Calculated properties

RS-DDH predicts that ZnGa2S2TeSe in P1 has an absorption edge at α = 10 μm⁻¹ of 3.176 eV, a reflectivity at 589 nm of 22.28 %, a refractive index n (λ = 589 nm) of 2.788, a 589 nm extinction coefficient of 0.000, a refractive index n (λ = 193 nm) of 2.455 and a 193 nm extinction coefficient of 2.102.
DFT-PBEsol gives AlO$_{6}$Pb$_{2}$Ta in P4/mmm (at the lattice parameters of Pb$_{2}$FeTaO$_{6}$) an absorption edge at α = 10 μm⁻¹ of 3.243 eV, a reflectivity at 589 nm of 23.05 %, a refractive index n (λ = 589 nm) of 2.846, a 589 nm extinction coefficient of 0.002, a refractive index n (λ = 193 nm) of 1.854 and a 193 nm extinction coefficient of 1.995.
PET-OMat-S (machine-learned potential) gives Cd2Hg4Se3Te3 in P3m1 a bulk modulus of 37 GPa.
r²SCAN+D3(BJ) predicts that AuBr$_{6}$Se$_{2}$ in P-1 (under an applied pressure of 3 GPa) has a DOS within ~0.2 eV of E$_{F}$ of 0.301 states/eV per atom.
DFT-r2SCAN gives CuPdPtSc in Pmmm a DOS within ~0.2 eV of E$_{F}$ of 0.174 states/eV per atom and an average band velocity magnitude at E$_{F}$ of 5.015 10⁵ m/s.
DFT-r2SCAN gives LuSe$_{4}$Ta in P2/c (under an applied pressure of 2 GPa) a calculated band gap of 0.72 eV.
DFT-r2SCAN gives NiO$_{8}$PdSn$_{2}$ in Imm2 (remark: doubtful: the average over energy may be far from the value at the Fermi level itself, and can even change the other way) a DOS within ~0.4 eV of E$_{F}$ of 0.239 states/eV per atom.
PET-OMat-S (machine-learned potential) gives Pd$_{2}$Pt$_{13}$ in P-1 (remark: without LO-TO splitting) a highest optical phonon frequency at Γ of 186 cm-1.
DFT-PBEsol gives CdO$_{6}$SeSr$_{2}$ in Fm-3m a G$_{H}$ of 57.32 GPa, a Young's modulus E in the Hill approximation of 150.9 GPa, a C$_{11}$ of 247.3 GPa, a C$_{12}$ of 81.72 GPa and a C$_{44}$ of 44.65 GPa.
MACE-MPA-0 (machine-learned potential) predicts that BiGaO$_{2}$S in P4mm (remark: without LO-TO splitting) has a highest optical phonon frequency at Γ of 489 cm-1.
DFT-r2SCAN predicts that HfTi$_{4}$W$_{5}$ in P4/mmm has a V/N of 16.4 Å³ per atom.
DFT-HSE06 gives C$_{4}$Cr$_{2}$NbTa in P2/m a ΔE$_{f}$ of -0.26 eV atom⁻¹.
DFT-r2SCAN predicts that wurtzite BeO in P6$_{3}$mc (ε_[1-100] = -3.6%, uniaxial) has a harmonic mean of the directional hole effective masses of 1.084 m₀, a ΔE vs. the undeformed cell of 12.21 meV per atom and a uniaxial tensile stress (negative in compression) of -15.43 GPa.
DFT-PBEsol predicts that TiMnRh2 in P4/mmm (remark: not the ground state) has a ΔE$_{f}$ of -0.51 eV atom⁻¹.
DFT-HSE06 gives In3Y4BN8 in P3m1 (at 2.5 GPa) (remark: doubtful) a harmonic mean of the directional hole effective masses of 0.459 m₀.
DFT-HSE06 gives SrAg2SnS3Se in P1 (+1.5% uniaxial strain along [010]) a V/N of 25.3 Å³ per atom.
WC gives Ba2NbO4 in I4/mmm a DOS within ~0.2 eV of E$_{F}$ of 0.380 states/eV per atom.
DFT-r2SCAN gives BiNaO$_{6}$Sn$_{2}$ in C2/m a V/N of 16.3 Å³ per atom.
MACE-MPA-0 (machine-learned potential) gives Ge$_{2}$O$_{6}$Zr in P-31m a C$_{44}$ of 122.9 GPa, a Poisson's ratio ν$_{H}$ in the Hill approximation of 0.273, a longitudinal acoustic velocity (polycrystalline average) of 7.603 km s⁻¹, an aggregate shear-wave velocity V$_{S}$ of 4.246 km s⁻¹ and a Debye temperature (elastic) of 635.1 K.
DFT-PBEsol gives Ca$_{2}$O$_{6}$RuZn in I4/m (remark: without LO-TO splitting) a highest optical phonon frequency at Γ of 742 cm-1.
TASK predicts that Mg$_{6}$SeTe$_{5}$ in C2/m (ε_[010] = -2.4%, uniaxial) has an electron effective mass m* of 0.28 m₀.
DFT-r2SCAN predicts that C$_{2}$Hf$_{3}$Zr in Pm (ε_[010] = +1%, uniaxial) has a V/N of 16.6 Å³ per atom.
DFT-PBEsol gives Ge6TeSe3S2 in P1 (-2% biaxial strain in the (001) plane) an a-axis length of 6.642 Å, a unit cell dimension b of 6.670 Å, a c-axis lattice parameter of 6.872 Å, a crystallographic density D$_{x}$ of 5.611 g/cc, an average nearest-neighbor distance ⟨d$_{NN}$⟩ of 2.558 Å and a minimum distance from Ge to its nearest neighbors of 2.464 Å.
DFT-r2SCAN predicts that CaCl$_{2}$I$_{2}$Rb$_{2}$ in I4/mmm has a harmonic mean of the directional hole effective masses of 1.364 m₀, a G$_{H}$ of 8.79 GPa, a Young's modulus E in the Hill approximation of 22.48 GPa, a C$_{11}$ of 42.45 GPa and a C$_{12}$ of 10.29 GPa.
HSE06+D3 predicts that alpha-CF4 in C2/c (at 8 GPa) has a unit cell dimension b of 3.784 Å, a c-axis lattice parameter of 7.765 Å, a crystallographic density D$_{x}$ of 3.071 g/cc, an average nearest-neighbor distance ⟨d$_{NN}$⟩ of 1.319 Å, a minimum distance from C to its nearest neighbors of 1.319 Å and a longest C bond length in the first coordination shell of 1.320 Å. As measured, CF4 (C2/c) has a = 8.435, b = 4.32, c = 8.48 Å (diffraction, on the paper's own axes).
DFT (LDA) gives CoFe$_{2}$Si in Fm-3m a DOS within ~0.2 eV of E$_{F}$ of 1.308 states/eV per atom, an average band velocity magnitude at E$_{F}$ of 1.888 10⁵ m/s, a DOS spin polarization near E$_{F}$ of -47.01 % and a maximum local spin moment of 1.618 Bohr magnetons.
rVV10 predicts that ZrVS3Se in Pm has an a-axis length of 5.874 Å, a unit cell dimension b of 3.527 Å, a c-axis lattice parameter of 6.144 Å, a crystallographic density D$_{x}$ of 4.140 g/cc, an average nearest-neighbor distance ⟨d$_{NN}$⟩ of 2.469 Å and a β angle of the conventional unit cell of 90.03 degrees.
r²SCAN+D3(BJ) gives C$_{4}$OS$_{5}$ in Pc (under an applied pressure of 2 GPa) a harmonic mean of the directional hole effective masses of 1.553 m₀.
DFT-HSE06 gives Ti2V3Rh in R-3m a V/N of 14.6 Å³ per atom.
PET-MAD-S 1.6 (machine-learned potential) gives InP$_{4}$ScY$_{2}$ in I-4m2 a G$_{H}$ of 45.78 GPa, a Young's modulus E in the Hill approximation of 116.6 GPa, a C$_{11}$ of 191.6 GPa, a C$_{12}$ of 30.50 GPa, a C$_{13}$ of 39.11 GPa and a C$_{33}$ of 171.9 GPa.
DFT (LDA) gives CoPd in R-3m a magnetic moment per atom of 1.06 Bohr magnetons per atom. In the lab, CoPd (phase not stated) shows a saturation moment per atom of 1.16 μB.
DFT (LDA) gives BeCd$_{3}$STe$_{3}$ in R3m (remark: doubtful) a harmonic mean of the directional hole effective masses of 0.330 m₀.